cubic KOsO3: theory against experiment

Lattice constant a. Calculations give 3.882 Å with DFT-r2SCAN. Measurements give 3.896 Å (300 K, synchrotron single-crystal X-ray diffraction).